Simulation summary

When tetragonal Li2ZnSnTe4 (I-4) is calculated with r²SCAN+rVV10, the ρ is 4.75 g/cm³, the energy relative to competing phases is 2 meV/atom and the cohesive energy per atom is 2.95 eV per atom. When hexagonal Hf5In2B8 (P-6m2) is calculated with r²SCAN, the ρ is 10.65 g/cm³, the energy relative to competing phases is 23 meV/atom, the cohesive energy per atom is 6.63 eV per atom and the electronic density of states at the Fermi level N(E_F) is 0.21 per eV per atom. When Na2ThP2 (P-3m1) is calculated with r²SCAN, the ρ is 4.60 g/cm³ and the cohesive energy per atom is 4.02 eV per atom. When Li2CuF4 (Fd-3m) is calculated with r²SCAN+rVV10, the ρ is 3.65 g/cm³, the energy relative to competing phases is 113 meV/atom and the cohesive energy per atom is 4.07 eV per atom. When D019 Ti3Ga (P63/mmc) is calculated with r²SCAN, the ρ is 5.48 g/cm³, the energy relative to competing phases is 0 meV/atom and the electronic density of states at the Fermi level N(E_F) is 0.60 per eV per atom. When tetragonal UPt5Cd2 (P4/mmm) is calculated with r²SCAN, the ρ is 17.05 g/cm³, the energy relative to competing phases is 15 meV/atom, the cohesive energy per atom is 5.13 eV per atom and the electronic density of states at the Fermi level N(E_F) is 0.31 per eV per atom. We ran r²SCAN+rVV10 on monoclinic ZnSnSbP (Cc) and found that its ρ is 5.31 g/cm³, its energy relative to competing phases is 24 meV/atom and its cohesive energy per atom is 3.02 eV per atom. When rhombohedral HgSn3Se7 (R-3) is calculated with r²SCAN+rVV10, the ρ is 6.29 g/cm³, the energy relative to competing phases is 18 meV/atom and the cohesive energy per atom is 3.12 eV per atom. We ran r²SCAN on hcp Ni and found that its ρ is 9.24 g/cm³, its energy relative to competing phases is 47 meV/atom, its cohesive energy per atom is 4.61 eV per atom and its electronic density of states at the Fermi level N(E_F) is 1.53 per eV per atom. As measured, Ni (Fm-3m) has a cohesive energy of 4.48 eV per atom (with the zero-point energy taken out). As measured, Ni (fcc, Fm-3m) has a density of 8.9 g/cm³ (298 K). We ran r²SCAN on CrVO4-type GaPO4 (Cmcm) and found that its ρ is 4.43 g/cm³, its energy relative to competing phases is 29 meV/atom and its cohesive energy per atom is 5.21 eV per atom. Measurements on GaPO4 (trigonal, P3121) find a density of 3.567 g/cm³. When monoclinic TlB3O5 (C2/c) is calculated with r²SCAN, the ρ is 5.37 g/cm³, the energy relative to competing phases is -4 meV/atom and the cohesive energy per atom is 6.21 eV per atom. We ran r²SCANh on Lu15ScTi7GeO40 (P1) and found that its ρ is 7.00 g/cm³ and its energy relative to competing phases is 83 meV/atom.